First-principles data

Q: What does r²SCAN+rVV10 give for double perovskite Mn2ScSbO6?
A: The largest atomic magnetic moment is 4.13 μ_B, the magnetisation μ0M is 0.00 T and the min(E_non-FM) − EFM is -25 meV per magnetic atom.
Experimentally, Mn2ScSbO6 (R3) has an ordered moment of 4.62 μB (for Mn, 4 K, neutron powder diffraction).

Task: estimate the hybrid DFT (HSE06) result for Fe1 Li2 O3 in Fdd2.
Answer: largest atomic magnetic moment 3.99 μ_B, magnetisation μ0M 0.23 T and min(E_non-FM) − EFM -8 meV per magnetic atom

Task: estimate the r²SCAN+U result for FeF3 in P6322.
Answer: largest atomic magnetic moment 4.09 μ_B, magnetisation μ0M 0.00 T and min(E_non-FM) − EFM -119 meV per magnetic atom
In experiments on FeF3 (R-3c), the saturation magnetisation is 0.004 T (300 K, weak ferromagnetic moment). In experiments on FeF3 (pyrochlore, Fd-3m), the ordered moment is 3.32 μB (for Fe, neutron diffraction).

Task: estimate the DFT (r2SCAN) result for Cr1 H3 K1 in P63/mmc (remark: the magnetic order is undecided).
Answer: largest atomic magnetic moment 2.81 μ_B, magnetisation μ0M 0.00 T, absolute spin polarisation at the Fermi level 0.0 % and min(E_non-FM) − EFM -2 meV per magnetic atom

Task: estimate the r²SCAN+U result for Co3 Ge1 K3 O8 in P-4 (remark: the magnetic order is undecided).
Answer: largest atomic magnetic moment 2.78 μ_B and magnetisation μ0M 0.20 T

Q: What does DFT (r2SCAN) give for Cu2MnAl-type Ti2CoGa?
A: The largest atomic magnetic moment is 1.78 μ_B, the magnetisation μ0M is 0.00 T, the absolute spin polarisation at the Fermi level is 0.0 % and the min(E_non-FM) − EFM is -25 meV per magnetic atom.

Q: What does DFT (r2SCAN) give for Co8 Fe5 Mn3 in R-3m?
A: The largest atomic magnetic moment is 3.24 μ_B, the magnetisation μ0M is 2.35 T, the absolute spin polarisation at the Fermi level is 68 % and the min(E_non-FM) − EFM is 124 meV per magnetic atom.

Task: estimate the DFT (PBE) result for Rb4CrS4 in P-421c.
Answer: largest atomic magnetic moment 1.71 μ_B, magnetisation μ0M 0.00 T and min(E_non-FM) − EFM -1 meV per magnetic atom